Calculated properties

h-BN-like GaN with 8.33% B substitution on the cation sublattice, layers constrained to be planar, -2% biaxial strain relative to the wurtzite phase's (0001) plane, one Ga44B4N48 SQS cell
functional: r2SCAN+rVV10
remark: not checked against measurements
relative energy with respect to the wurtzite film: 554.9 meV per formula unit

InP:C (F-43m, [C] = 1.2×10²¹ cm⁻³, 6.25% of the In sublattice), dopants: neutral and periodic, lattice: undoped r2SCAN+rVV10, site symmetry: 3m
functional: r²SCAN
remark: not checked against measurements; another form is close in energy, and other methods may prefer it
average C nearest-neighbor distance: 2.167 Å
shortest distance from C to an atom in its first coordination shell: 1.870 Å
maximum nearest-neighbour distance of C: 3.057 Å
deviation of the carbon position from the ideal site: 0.69 Å
net magnetisation per impurity atom: 1 Bohr magnetons
mean nearest-neighbour distance at the substitution site in the pristine host: 2.549 Å

Nb2N (P-31m)
functional: RPBE on r2SCAN geometries
ΔHf: -0.81 eV/atom
measured: formation enthalpy -255.6 kJ/mol (298.15 K, combustion bomb calorimetry)

diamond cubic Si (Fd-3m), interstitial Zn, neutral, 1e20 defects/cm³
functional: r2SCAN + T-matrix and Boltzmann transport
remark: this method missed its lab check
average phonon-defect scattering rate at 1 THz: 0.23 ns⁻¹
average phonon-defect scattering rate at 1.5 THz: 1.8 ns⁻¹
average phonon-defect scattering rate at 2 THz: 14 ns⁻¹
average phonon-defect scattering rate at 3 THz: 260 ns⁻¹
average phonon-defect scattering rate at 4 THz: 100 ns⁻¹
average phonon-defect scattering rate at 6 THz: 110 ns⁻¹